{"formula": "zinc-blende CdS", "sg": "F-43m", "xc": "HSE06@PBE", "calculated band-gap energy [eV]": 1.96, "measured": "band gap = 2.42 eV (sphalerite, 298 K)"}
{"formula": "hexagonal gallium(II) sulfide (GaS)", "sg": "P63mc", "case": "2D form, 3-layer", "xc": "PBE0@PBE", "calculated band-gap energy [eV]": 3.24, "measured": "GaS (beta-GaS, hexagonal layered, P63/mmc): band gap = 2.44 eV (few layers, 10.3 nm, spectroscopic imaging ellipsometry)"}
{"formula": "orthorhombic Ga4PAs2Sb", "sg": "Pmm2", "xc": "LDA", "calculated band-gap energy [eV]": 0.28}
{"formula": "Janus PtSSe", "sg": "P3m1", "case": "2D form, 2-layer", "xc": "LDA", "calculated band-gap energy [eV]": 0.34}